DFT results

- orthorhombic In₂Mo₃O₁₂: HSE06 calculated least direct gap 5.52 eV
- Ge(SeO₃)₂ (No. 14): HSE06 calculated least direct gap 5.97 eV, calculated band gap with spin-orbit coupling 5.92 eV; vs lab value: band gap 5.27 eV (powder, optical diffuse reflectance)
- Tl₂ThTe₃ (No. 11): HSE06 calculated least direct gap 1.26 eV, calculated band gap with spin-orbit coupling 1.09 eV
- LiPrO₂ (No. 14): HSE06 (remark: 4f levels left out) calculated least direct gap 5.27 eV, calculated band gap with spin-orbit coupling 4.95 eV